Sc₂S (space group P-3m1, trigonal), under uniaxial strain of +2.4% in the [1-100] direction by WC => electronic density of states near the Fermi level (within about 0.2 eV) 1.059 states/eV per atom, average vF 2.156 10⁵ m/s, energy relative to the unstrained structure 4.042 meV/atom, stress along the uniaxial loading direction (positive for tension) 2.522 GPa
Ru₂Pt (space group I4/mmm, tetragonal) by WC => atomic volume 14.0 A^3/atom
Pd₅ZnSe (space group P4/mmm, tetragonal) by HSE => electronic density of states near the Fermi level (within about 0.2 eV) 0.194 states/eV per atom
Rb₅AuI₄ (space group I4/mmm, tetragonal) by GGA-PBEsol => atomic volume 47.2 A^3/atom
HgSnZn₂Te₄ (space group C2/m, monoclinic) by r²SCAN => electronic density of states near the Fermi level (within about 0.2 eV) 0.200 states/eV per atom
SiGe₄C (space group P3m1, trigonal), +2.25% [1-100] uniaxial strain, lateral dimensions fixed by GGA-PBEsol (remark: without LO-TO splitting) => highest optical phonon frequency at Γ 627 cm-1
TiTaSi₃C₅ (space group P3m1, trigonal) by SevenNet-0 (machine-learned potential) => elastic stiffness constant C44 59.75 GPa, ν (Hill average) 0.334, longitudinal acoustic velocity (polycrystalline average) 7.384 km/s, transverse elastic wave velocity in the polycrystal 3.688 km/s, elastic Debye temperature θD 543.6 K
ScZrSnC (space group P-3m1, trigonal) by HSEsol => atomic volume 17.6 A^3/atom
In₂AlBAs₄ (space group Amm2, orthorhombic), biaxial ε∥ = +0.75%, (001) plane by N12 => energy relative to the unstrained structure 0.748 meV/atom, half-trace of the in-plane stress tensor (compression negative) 0.776 GPa
HfZr3W4N4 (space group I4mm) by GGA-PBEsol => elastic stiffness constant C33 528.0 GPa, elastic stiffness constant C44 134.2 GPa, ν (Hill average) 0.264, longitudinal acoustic velocity (polycrystalline average) 6.135 km/s, transverse elastic wave velocity in the polycrystal 3.477 km/s, elastic Debye temperature θD 486.7 K
Li₅AgCu₄ (space group Cmmm, orthorhombic), -2.25% [100] uniaxial strain, lateral dimensions fixed by GGA-PBEsol => electronic density of states near the Fermi level (within about 0.2 eV) 0.311 states/eV per atom
PbCdSn₂Se₄ (space group P2/m, monoclinic), under uniaxial strain of -1.5% in the [100] direction by GGA-PBEsol => energy relative to the unstrained structure 0.885 meV/atom, stress along the uniaxial loading direction (positive for tension) -0.723 GPa
MgZrCo (space group Cmcm, orthorhombic), P = 9 GPa by r²SCAN => electronic density of states near the Fermi level (within about 0.2 eV) 0.641 states/eV per atom
In₂AsN (space group P4/mmm, tetragonal) by HISS => atomic volume 17.5 A^3/atom
lithium iron(III) oxide (LiFeO₂) (space group C2/m, monoclinic) by LAK => net magnetization 1.25 μB per atom
zinc tungstate (ZnWO₄) (space group P2/c, monoclinic), under uniaxial strain of -2% in the [010] direction by r²SCAN => atomic volume 10.9 A^3/atom; vs expt.: unstrained ZnWO4 (P2/c): volume 11.03 Å³/atom (diffraction)
Mg₄ZnS₃Se₂ (space group R3m, rhombohedral), biaxial ε∥ = -0.5%, (0001) plane by vdW-DF-cx => calculated band gap 2.30 eV
Ba₂AuAs (space group R-3m, rhombohedral) by PET-OMAD-S (machine-learned potential) => elastic stiffness constant C44 21.62 GPa, ν (Hill average) 0.298, longitudinal acoustic velocity (polycrystalline average) 2.543 km/s, transverse elastic wave velocity in the polycrystal 1.365 km/s, elastic Debye temperature θD 137.4 K
SrIrFeGe₂ (space group I-4m2, tetragonal) by HSE => electronic density of states near the Fermi level (within about 0.4 eV) 0.355 states/eV per atom
Mn₃FeNi₂ (space group P4/mmm, tetragonal), (110) plane strained biaxially by +3%, remaining dimensions unchanged by r²SCAN (remark: without LO-TO splitting) => highest optical phonon frequency at Γ 288 cm-1
HfS (space group P63/mmc) by OFR2 => electronic density of states near the Fermi level (within about 0.2 eV) 0.285 states/eV per atom, average vF 5.186 10⁵ m/s
Na₂TlPO₄ (space group I-42m, tetragonal) by r²SCAN (remark: doubtful) => harmonic mean of the directional hole effective masses 0.876 mₑ
Pb₃CdS₂Se₂ (space group R3m, rhombohedral), -4.5% [11-20] uniaxial strain, lateral dimensions fixed by GGA-PBEsol => min. optical phonon freq. at Γ (imag. as negative) 43.04 cm-1
HfZrSe₂Te₂ (space group P-3m1, trigonal) by rVV10 => K0 31 GPa
Pt₃Ag₂Cu (space group P-3m1, trigonal) by GGA-PBEsol => elastic stiffness constant C33 320.4 GPa, elastic stiffness constant C44 44.64 GPa, isotropically averaged Drude plasma energy 6.839 eV, bare in-plane plasma frequency ωp,ab 7.575 eV, Drude ħω_p (c-axis component) 5.054 eV, direction-averaged resistivity scaling figure of merit (ρ0λ) 8.724 10⁻¹⁶ Ω m²
RbNaCdSnCl6 (space group R3) by vdW-DF3-opt2 => effective mass of electrons 0.55 mₑ
Cd₂SeTe (space group P3m1, trigonal) by HISS+SOC => calculated minimum direct band gap 1.010 eV
SrPtZn (space group P6₃/mmc, hexagonal) by GGA-PBEsol => electron-phonon resistivity at 300 K 10.2 micro-ohm cm
Sr3AsCl3 (space group Pm-3m) by PET-OMAD-S (machine-learned potential) (remark: without LO-TO splitting) => highest optical phonon frequency at Γ 177 cm-1
Ta2Si (space group I4/mcm), +2.4% uniaxial strain along [100], other dimensions held by HISS => electronic density of states near the Fermi level (within about 0.2 eV) 0.345 states/eV per atom, energy relative to the unstrained structure 10.21 meV/atom, stress along the uniaxial loading direction (positive for tension) 8.585 GPa
RbLiCdS₂ (space group I-4m2, tetragonal) by GGA-PBEsol => static relative permittivity 11.0
MgTiAuCu (space group F-43m, cubic) by rVV10 => ΔEf -0.30 eV per atom